DFT results

With HSE06 hybrid DFT, we obtain for delafossite LuAgO2 a computed minimum direct band gap of 4.34 eV. With HSE06 hybrid DFT, we obtain for GeS in Pca21 a computed minimum direct band gap of 1.55 eV. Measurements on GeS (Pnma) find a smallest direct gap of 1.7 eV (single crystal, 20 K, photoreflectance). With HSE06 hybrid DFT, we obtain for scheelite-type KTcO4 a computed minimum direct band gap of 4.77 eV. With HSE06 hybrid DFT, we obtain for PbF4 in I4/mmm a computed minimum direct band gap of 4.03 eV. Calculations on CsPbBr3 in P4/mbm with HSE06 hybrid DFT yield a computed minimum direct band gap of 2.38 eV. Calculations on CuGaCl4 in P-42c with HSE06 hybrid DFT yield a computed minimum direct band gap of 3.82 eV. Calculations on ThTeCl2 in P21/m with HSE06 hybrid DFT yield a computed minimum direct band gap of 2.41 eV. Calculations on TlBiO2Cl2 in Pmma with HSE06 hybrid DFT yield a computed minimum direct band gap of 2.20 eV.